First-principles data

[HISS] Al2In3AsSb4(100) surface (No. 5), 5.0 Å film: theoretical lowest direct bandgap = 1.535 eV
[rigid-ion Morse (force field)] α-PbO2-type GeO2: bulk elastic modulus = 277 GPa [expt.: bulk modulus 256 GPa (powder, diamond-anvil X-ray diffraction)]
[r2SCAN meta-GGA] Nb8BC3 (No. 12): D(E) averaged from about 0.4 eV below to about 0.4 eV above EF = 0.511 states/eV per atom, mixing energy relative to Nb2C and Nb2B in the Pnnm structure = -6.087 meV/atom
[GGA-PBEsol] ZnAuMgBa (No. 160), neutral magnesium-on-gold antisite, 32-atom cell, from the pure elements: E_form = 1.7 eV
[GGA-PBEsol] TiCu4SiSe2Te4 (No. 8): D(E) averaged from about 0.4 eV below to about 0.4 eV above EF = 0.437 states/eV per atom
[r2SCAN meta-GGA] CuF3 (Im-3): a-axis lattice constant = 7.294 Å
[GAM] Cd2ZnTe3 (C2), (100) surface, 6.7 Å film (remark: doubtful: it includes the strain energy of another functional's geometry): surface energy σ = 0.2 J/m²
[PET-OMAD-S (machine-learned potential)] Sn2Cu4Sr (No. 140): volume = 18 Å^3/atom
[r2SCAN meta-GGA] MnYbSb2 (No. 129), neutral antimony vacancy (8-fold site), 32-atom cell (remark: doubtful: the moment doesn't fit the electron count, so bands are partly filled on this k-mesh): total spin magnetic moment of the cell = 0.592 Bohr magnetons, largest local magnetic moment (spin contribution) = 4.080 Bohr magnetons
[BEEF-vdW] MgVO3 (Cmcm), Co substituting for Mg, 1 in 6 (remark: doubtful: it includes the strain energy of another functional's geometry): energy of substitution = 4.6 eV
[GGA-PBEsol] PtFeTa4(101) surface (No. 124), 5.9 Å film: workfunction = 4.4 eV
[r2SCAN meta-GGA] Pd4Ni3La2 (No. 69): heat of formation = -0.5 eV atom⁻¹
[GGA-PBEsol] CdMg2Se3 (No. 12): heat of formation = -1.0 eV atom⁻¹
[rMS-RPBEl] Fe8Zr2SiGe3 (No. 38) (remark: doubtful: it includes the strain energy of another functional's geometry): heat of formation = -0.3 eV atom⁻¹
[HSE06 hybrid DFT] CaCu3O4 (Pm-3n), neutral O vacancy, 32-atom cell: D(E) averaged from about 0.4 eV below to about 0.4 eV above EF = 0.262 states/eV per atom
[SOGGA] Cr3CN (No. 63), phosphorus-on-nitrogen substitution, 1 in 6: D(E) averaged from about 0.4 eV below to about 0.4 eV above EF = 0.870 states/eV per atom
[HSE12] Ni2TiHfSi2 (No. 160): theoretical lowest direct bandgap = 1.681 eV
[r2SCAN meta-GGA] Ti2Hf3C2N3(010) surface (No. 44), 6.7 Å film: D(E) averaged from about 0.2 eV below to about 0.2 eV above EF = 0.275 states/eV per atom
[HSE06 hybrid DFT] MnCu2SiS4(100) surface (No. 121), 5.3 Å film: ionization energy = 6.1 eV
[r2SCAN meta-GGA] In4NP2As (No. 6), silicon-on-arsenic substitution, 1 in 4: energy of substitution = 1.8 eV
[DFT-LDA] Y2GaTe (C2/c), Al substituting for Ga, 1 in 10 (remark: doubtful: it includes the strain energy of another functional's geometry): energy of substitution = 0.5 eV
[r2SCAN meta-GGA] CuFe4Hf5(101) surface (No. 123), 9.1 Å film: workfunction = 3.9 eV
[HSE06 hybrid DFT] Mo3W2Nb2(100) surface (No. 12), 14.9 Å film: D(E) averaged from about 0.2 eV below to about 0.2 eV above EF = 0.493 states/eV per atom
[r2SCAN meta-GGA] Sn3PtNb12 (No. 47), neutral niobium vacancy (site 5 of 5), 32-atom cell, from the pure elements: E_form = 2.2 eV